Computed values

Crystal	Symmetry	System	Theory	Remark	Result	lab value
LaBi5O9	#8	-	r2SCAN+rVV10	-	volume per atom 16.5 Å^3/atom	-
CuHg2BS4	#82	-	r²SCAN	-	mass per unit volume 6.52 g/cm³; energy above the lowest-energy combination of other phases 34 meV/atom; E_coh 3.16 eV/atom	-
Ca2Ta2O7	Fd-3m	-	r²SCAN	-	static k value 61.6	Ca2Ta2O7 (monoclinic weberite polytype): static permittivity 22.6 (ceramic, microwave frequency, corrected for porosity)
Na2AlSn(PO4)3	Cc	(100) surface	r²SCAN	may be polar	specific surface energy 0.81 J/m²	-
CaPt3	#221	-	r²SCAN	-	maximum zone-center phonon frequency without the nonanalytic correction 263 cm^-1; lowest optical phonon frequency 118 cm^-1; frequency ω for in-phase motion of calcium and its periodic copies 247.8 cm^-1	-
β-YSF	-	-	HSE06	-	computed band gap 3.58 eV	-
MnPd12Bi3	#229	gap: HSE06, wavelength: 248, period: 100, width: 30, height: 150	Meep, on r2SCAN	-	extinction ratio of the wire-grid polariser at a wavelength of 248 nm 21.9 dB; wire grid polarizer transmission (248 nm) 44 %	-
CuSi2P3	Cc	-	a model fitted to full electron-phonon transport (PBEsol, on bands fitted to HSE06's)	not converged	highest direction-averaged electron power factor (PF), modelled by a fit to full matrix elements 25 μW/(cm K²)	-
ScGeSe3	Cmc21	(010) surface	r2SCAN+rVV10	-	E_vac − E_F 5.76 eV	-
Hf2MoAl3	P63/mmc	-	r²SCAN	-	elastic shear modulus 91 GPa; elastic modulus 224 GPa	-
Li2AgGa	F-43m	spin-orbit: if heavy	phonons alone in r2SCAN, at 300 K	-	resistivity due to electron-phonon scattering at 300 K 8.15 μΩ·cm; electron λ_mfp (300 K, r2SCAN, any SOC correction applied) 11.4 nm	-
Cu2CdGeTeS3	#8	-	HSE06	-	net magnetization 0.00 Bohr magnetons per atom	-
γ-FeSi2	-	-	r²SCAN	-	formation energy -0.08 eV/atom	FeSi2 (β, Cmce): formation enthalpy -81.2 kJ/mol
ZrAuIn	#216	-	r2SCAN+rVV10	-	net magnetization 0.00 Bohr magnetons per atom	-
perovskite LaTiO3	#62	-	r²SCAN	-	bulk modulus 170 GPa	-
Ag2Mo2O7	P-1	-	r2SCAN+rVV10	-	volume per atom 12.9 Å^3/atom	volume 13.36 Å³/atom (diffraction)
TaMn3Ni12	#229	-	r²SCAN	-	net magnetization 1.04 Bohr magnetons per atom	-
Cs2Pd3Se4	Fmmm	-	r2SCAN+rVV10	-	formation energy -0.86 eV/atom	-
ZrOS	P213	-	r2SCAN, static, by perturbation theory	-	largest zero-frequency second-harmonic coefficient d for co-polarized fields 26.74 pm/V; powder-averaged static SHG coefficient 19.57 pm/V	-
anti-ThCr2Si2-type Er2BiO2	-	(103) surface plane	r²SCAN	-	E_vac − E_F 3.63 eV	-
La5Bi2O12	#12	-	r²SCAN	-	net magnetization 0.00 Bohr magnetons per atom	-
ErOBr	#129	-	HSE06+D3	4f levels left out	computed band gap 5.50 eV	-
Cu2Zn	#164	(10-10) surface plane	r²SCAN	-	specific surface energy 1.38 J/m²	-
ScNi4Zn8	I4/mmm	-	r²SCAN	-	mass per unit volume 7.69 g/cm³; energy above the lowest-energy combination of other phases -2 meV/atom; E_coh 2.94 eV/atom; total density of states (TDOS) at E_F 0.50 per eV per atom	-